Calculated properties

Ni2PtCo2Fe3 (Fmmm, no. 69) by LDA → density of states within about 0.2 eV of the Fermi level 0.885 states/eV per atom, spin polarisation near the Fermi level -34.80 %, largest spin moment on one atom 2.713 μB
ZnCdLa2P2O2 (P-4m2, no. 115) by PBEsol → formation energy -1.87 eV per atom
Na2LaYS4 (I-4m2) by PBEsol (remark: doubtful) → hole mass (harmonic mean over directions) 0.823 m_e
MgInSnSb (P4mm), +1.5% uniaxial strain along [001] by PBEsol → volume 24.8 Å³ per atom
chloranil (C6Cl4O2), biaxially strained by -1.5% in the (001) plane by GAM (remark: doubtful) → electron effective mass 4.75 electron masses
Al2PdCaGe (I4mm, no. 107) by r²SCAN → volume 19.0 Å³ per atom
WMo2Te6 (P-6m2) by rev-vdW-DF2 → volume 26.3 Å³ per atom
TaB2 (tantalum diboride) (P6/mmm, no. 191), same cell size and shape as CrB2 by r2SCAN+rVV10 → bulk modulus 562 GPa; vs lab value: TaB2 (AlB2-type hexagonal, P6/mmm): bulk modulus 336.3 GPa (powder, equation of state from high-pressure X-ray diffraction)